GeSi$_{5}$C$_{6}$ [P3m1] by DFT (r2SCAN) => cell volume per atom 11 A^3/atom
ZrReB4 [P-6m2] by DFT-LDA => cell volume per atom 10 A^3/atom
Ga$_{2}$AlN$_{3}$ [Imm2] by PET-OMat-S (machine-learned potential) => cell volume per atom 11 A^3/atom
WMo [Cmmm] by DFT (PBEsol) => cell volume per atom 16 A^3/atom
K2Bi2Fe2O7 [P-3m1] by PBE+U => cell volume per atom 20 A^3/atom
1T-hafnium(IV) sulfide [P$\bar{3}$m1] by PBE+D3(BJ) => cell volume per atom 22 A^3/atom
wolframite-type magnesium wolframate [P2/c] by DFT (PBE) => cell volume per atom 11 A^3/atom; vs experimental value: volume = 10.98 Å³/atom (diffraction)
SnSi$_{4}$C$_{5}$ [Imm2] by MACE-MPA-0 (machine-learned potential) => cell volume per atom 12 A^3/atom